Computed values

Ir₂Mo in No. 15 / DFT-r2SCAN / average volume per atom 14.5 Å³/atom
La6PdGa2 in P-62m / DFT-r2SCAN / average volume per atom 29.7 Å³/atom
Cr₃CaNa₄O₁₂ in No. 206 / DFT-r2SCAN / average volume per atom 13.2 Å³/atom
NbSiAs in No. 129 / DFT-PBEsol / average volume per atom 15.8 Å³/atom [experiment: volume = 16.04 Å³/atom (diffraction)]
Zr6Cu17Al7 in Fm-3m / DFT-r2SCAN / average volume per atom 14.3 Å³/atom
Cs2LiAlTe2Br2 in P2/c / r²SCAN+rVV10 / average volume per atom 37.2 Å³/atom
SnAu₂SrSe₄ in No. 23 / rev-vdW-DF2 / average volume per atom 27.9 Å³/atom
CsAgIn4 in P4/nmm / r²SCAN+rVV10 / average volume per atom 30.4 Å³/atom
BiPd in No. 194 / r²SCAN+rVV10 / average volume per atom 22.3 Å³/atom [experiment: volume = 22.04 Å³/atom (diffraction)]
MgTi₂O₁₀P₂ in No. 14 / r²SCAN+rVV10 / average volume per atom 11.4 Å³/atom
ordered Sr₀.₂₅Ca₀.₇₅O in No. 221 / DFT-r2SCAN / average volume per atom 14.7 Å³/atom
RbBaCaTeO5F in P4/nmm / DFT-r2SCAN / average volume per atom 15.2 Å³/atom
HgWV in No. 57 / DFT-r2SCAN / average volume per atom 17.2 Å³/atom
In₂C₃N₆ in No. 12 / r²SCAN+rVV10 / average volume per atom 13.8 Å³/atom
MoSn15Ge31Si16As in P1 / DFT-r2SCAN / average volume per atom 24.5 Å³/atom
Al₈Rh₉Mo₆₃ in No. 123 / DFT-r2SCAN / average volume per atom 15.2 Å³/atom
MnLi₁₄O₈H in No. 8 / DFT-r2SCAN / average volume per atom 9.4 Å³/atom
Pa4N5Te3 in Cmcm / DFT-r2SCAN / average volume per atom 20.2 Å³/atom
CsSiF5 in R3m / r²SCAN+rVV10 / average volume per atom 19.2 Å³/atom
Bi₁₆AgLu₁₅O₄₈ in No. 1 / r²SCANh / average volume per atom 15.3 Å³/atom
AlSi₂₃C₂₃N in No. 8 / DFT-r2SCAN / average volume per atom 10.3 Å³/atom
C15b Ni₅Hf / DFT-r2SCAN / average volume per atom 12.1 Å³/atom
Sr2Fe2O5 in Ima2 / r²SCAN+U / average volume per atom 13.6 Å³/atom [experiment: volume = 13.57 Å³/atom (diffraction)]
ordered Rb₁.₅Li₀.₅O in No. 12 / DFT-r2SCAN / average volume per atom 21.5 Å³/atom